First-principles data

| Crystal | Symmetry | System | Method | Remark | Result | experiment |
|---|---|---|---|---|---|---|
| AgNiCoO4 | P-1, No. 2 | - | r2SCAN | - | formation energy per atom -0.95 eV/atom | - |
| La2Be3B6O15 | Cc | - | r²SCAN+rVV10 | - | crystallographic density D_x 4.64 g/cc; E_compound − E_competing phases 14 meV/atom; cohesion energy 6.89 eV/atom | - |
| (10-10)-oriented Sr2AlRhO6 surface | P63/mmc, No. 194 | - | r2SCAN | - | surface energy 1.02 J m-2 | - |
| Sc2Si2O7 (scandium disilicate) | C2/m, No. 12 | temperature: 300 | Boltzmann equation in PET-MAD, on a structure that the potential relaxed and DFT didn't | - | orientationally averaged κ_ph at T = 300 K from the BTE with MLIP force constants 10.42 W m-1 K-1; lattice thermal conductivity along the most conductive direction at 300 K from the Boltzmann transport equation with a machine-learned potential 12.06 W m-1 K-1; smallest principal value of the MLIP-based BTE lattice thermal conductivity tensor at 300 K 9.56 W m-1 K-1; κ_L anisotropy (max/min) at 300 K from the phonon BTE with an ML potential 1.26; average isotopically pure lattice thermal conductivity at 300 K (BTE, machine-learning potential) 10.44 W m-1 K-1; mean frequency-normalised phonon linewidth at 300 K from MLIP-based Boltzmann transport 1.71 % | thermal conductivity 9.3 W/(m K) (polycrystal, 295 K, steady-state thermoreflectance) |
| WO2 (tungsten dioxide) | P63/mmc, No. 194 | - | r²SCAN+D4 | - | formation energy per atom -2.08 eV/atom | WO2 (P21/c): formation enthalpy -2.04 eV/atom (298 K) |
| Y4C3 | I-43d, No. 220 | temperature: 300 | r2SCAN | - | largest eigenvalue of κ_lat (r2SCAN, phonon BTE, T = 300 K) 3.89 W m-1 K-1; directionally averaged lattice thermal conductivity κ_l at 300 K for a monoisotopic composition (Peierls–Boltzmann equation, r2SCAN) 3.89 W m-1 K-1; four-phonon scattering fraction for heat-carrying modes at 300 K from the Boltzmann transport equation with r2SCAN 27.8 %; thermal-conductivity-weighted median phonon mean free path at 300 K from r2SCAN BTE calculations 5.9 nm; aa component of the lattice thermal conductivity tensor at 300 K (BTE with r2SCAN force constants) 3.89 W m-1 K-1; r2SCAN lattice thermal conductivity κ_L in the b direction at 300 K from the phonon Boltzmann equation 3.89 W m-1 K-1 | - |
| Li2CeP2 | P-3m1, No. 164 | - | HSE06 | - | calculated minimum vertical gap between the valence and conduction bands 1.81 eV; calculated E_g (with SOC) 1.36 eV | - |
| CaScB4 | P6/mmm, No. 191 | - | r2SCAN | - | calculated bandgap energy 0.00 eV | - |
| Ag2ZnGeS4 | P-42m, No. 111 | temperature: 900, bands: hse06, carriers: holes, doping: 19 | r²SCAN's bands fitted to HSE06's (with spin-orbit coupling) | - | HSE06+SOC band gap of the bands used 1.58 eV | - |
| Sc6ZrN7 | C2/m | - | r2SCAN | - | formation energy per atom -2.18 eV/atom | - |
| NdY2Ta3O12 | C2/c | - | r2SCAN | without LO-TO splitting | highest phonon wavenumber at q = 0 (without LO–TO splitting) 833 1/cm | - |
| VO (vanadium monoxide) | Pmmn, No. 59 | - | r2SCAN | - | formation energy per atom -2.23 eV/atom | VO (face-centred cubic, NaCl type, Fm-3m): formation enthalpy -2.24 eV/atom (298 K) |
| SrRhAl4Ge2 | P4/mmm, No. 123 | - | r2SCAN | - | K_0 88 GPa | - |
| Ba3LaAlGeO8 | P21, No. 4 | - | r2SCAN | - | crystallographic density D_x 5.77 g/cc; E_compound − E_competing phases 12 meV/atom; cohesion energy 5.93 eV/atom | - |
| MgHfN2 | R-3m, No. 166 | - | r2SCAN | - | K_0 197 GPa | - |
| (001)-oriented CsZnInTe3 surface | C2/c, No. 15 | - | r²SCAN+rVV10 | - | ionization potential 4.60 eV | - |
| Rb2NaSbSeS3 | Cm, No. 8 | - | r2SCAN | - | clamped-ion permittivity ε_∞ computed with the r2SCAN functional 3.98 | - |
| Os4GaSi3 | P4/mmm, No. 123 | - | PBEsol | - | K_0 293 GPa | - |
| LaBiO3 | R3c, No. 161 | temperature: 300 | Boltzmann equation in PET-MAD, on a structure that the potential relaxed and DFT didn't | - | orientationally averaged κ_ph at T = 300 K from the BTE with MLIP force constants 1.81 W m-1 K-1; lattice thermal conductivity along the most conductive direction at 300 K from the Boltzmann transport equation with a machine-learned potential 1.94 W m-1 K-1; smallest principal value of the MLIP-based BTE lattice thermal conductivity tensor at 300 K 1.54 W m-1 K-1; κ_L anisotropy (max/min) at 300 K from the phonon BTE with an ML potential 1.26; average isotopically pure lattice thermal conductivity at 300 K (BTE, machine-learning potential) 1.81 W m-1 K-1; mean frequency-normalised phonon linewidth at 300 K from MLIP-based Boltzmann transport 7.65 % | - |
| ZrSnO4 | P2/c, No. 13 | wavelength: 193, thickness: 1200, diameter: 40, bias: 3, gap: HSE06, bands: semilocal | AMSET (on r²SCAN's bands) | - | electron mobility in the photodiode 72.3 cm²/(V s); hole mobility in the photodiode 3.3 cm²/(V s) | - |
| YZr6NbN8 | Fm-3m, No. 225 | - | anisotropic Eliashberg theory in r²SCAN | - | T_c (anisotropic Eliashberg, r2SCAN) 17.1 K | - |
| Nd2Ti2O7 (neodymium dititanate) | P21, No. 4 | - | r2SCAN | 4f moments left out | magnetic moment 0.00 Bohr magnetons per atom | - |
| ZnSiAs2 (zinc silicon arsenide) | P-4m2, No. 115 | (100) surface | r2SCAN | may be polar | surface energy 0.80 J m-2 | - |
| ScSiS3 | R-3, No. 148 | - | r²SCAN+rVV10 | - | formation energy per atom -1.41 eV/atom | - |
| ScHfZrN3 | P3m1, No. 156 | - | r2SCAN | - | magnetic moment 0.00 Bohr magnetons per atom | - |
| SrThAs2 | I41/amd, No. 141 | temperature: 300, grain: 50 | Boltzmann equation in PET-MAD, on a structure that the potential relaxed and DFT didn't | - | orientationally averaged κ_ph at T = 300 K from the BTE with MLIP force constants 6.66 W m-1 K-1; lattice thermal conductivity along the most conductive direction at 300 K from the Boltzmann transport equation with a machine-learned potential 7.99 W m-1 K-1; smallest principal value of the MLIP-based BTE lattice thermal conductivity tensor at 300 K 4.00 W m-1 K-1; κ_L anisotropy (max/min) at 300 K from the phonon BTE with an ML potential 2.00; average isotopically pure lattice thermal conductivity at 300 K (BTE, machine-learning potential) 6.68 W m-1 K-1; mean frequency-normalised phonon linewidth at 300 K from MLIP-based Boltzmann transport 0.90 % | - |
| MnPtO4 | P2/c, No. 13 | - | r²SCAN+U | - | cell volume per atom 9.9 Å3/atom | - |
| B1 hafnium nitride | - | - | r2SCAN | - | ρ_ph(300 K) along the best-conducting direction (r2SCAN) 15.64 μΩ-cm; maximum-to-minimum directional resistivity ratio from the r²SCAN functional 1.00; r2SCAN electron-phonon resistivity at 77 K in the Ziman approximation 2.25 μΩ-cm; r2SCAN phonon-limited TCR at 300 K 0.399 % per K; electron transport lifetime τ_tr at 300 K (Drude model, r2SCAN) 3.6 fs; r2SCAN plasma frequency 9.32 eV | HfN (Fm-3m): plasma energy 7.3 eV (film, 295 K, Drude-Lorentz fit to published optical spectra) |
| ZnGa2GeAs4 | I-42m, No. 121 | carriers: electrons | PBEsol, with the gap widened to HSE06's | - | ion-clamped dielectric constant (E_g increased to the HSE06 value) 11.6; total (electronic + ionic) dielectric constant with the gap shifted to that of HSE06 13.4 | - |
| (001)-oriented SrSnIr2O6 surface | C2/m, No. 12 | - | r2SCAN | may be polar | surface energy 1.25 J m-2 | - |
| TiAu4 | I4/m, No. 87 | - | r2SCAN | - | K_0 158 GPa | - |
| zircon-type scandium phosphate | I41/amd, No. 141 | temperature: 300 | HSE06 | - | HSE06 BTE lattice thermal conductivity κ_L in the best-conducting direction at 300 K 19.76 W m-1 K-1; average isotopically pure lattice thermal conductivity at 300 K (BTE, HSE06) 15.21 W m-1 K-1; τ_4ph⁻¹/τ_tot⁻¹ for heat-carrying phonons at T = 300 K (HSE06, Boltzmann equation) 6.8 %; phonon mean free path at 50% cumulative lattice thermal conductivity at 300 K (BTE, HSE06) 23.6 nm; lattice thermal conductivity along the a axis at 300 K from the Boltzmann transport equation with HSE06 12.88 W m-1 K-1; lattice contribution to the thermal conductivity along b at 300 K (Boltzmann transport, HSE06 hybrid functional) 12.88 W m-1 K-1 | - |